First-principles data

According to AM05, TaCoNi2 (space group P4/mmm) has a volume of 11.7 Å³ per atom. According to GGA-PBEsol, HfTiMo2Si4 (space group Pmm2) (at 6 GPa) has a volume of 14.6 Å³ per atom. According to PET-OMat-S (machine-learned potential), Cs₃RbSn₄Bi₄ (space group Cm, No. 8) (-3% [001] uniaxial strain) has a volume of 44.3 Å³ per atom. At the rev-vdW-DF2 level, Ni2Se3 (space group Cmcm) shows a volume of 20.2 Å³ per atom. According to GGA-PBEsol, Cs₂UO₂Cl₄ (space group C2/m, No. 12) ((010)-plane biaxial strain: +4.5%) has a volume of 30.3 Å³ per atom. Measurements on unstrained Cs2UO2Cl4 (C2/m) find a volume of 28.58 Å³/atom (100 K, diffraction). According to GGA-PBEsol, Ge2Pb9C5 (space group R3m) has a volume of 21.5 Å³ per atom. According to r²SCAN+D4, C16H15 (space group P-1) (at 1.5 GPa) has a volume of 7.9 Å³ per atom. At the PET-MAD-S 1.6 (machine-learned potential) level, Ca₂Au₂Ag₃ (space group C2/m, No. 12) shows a volume of 21.7 Å³ per atom.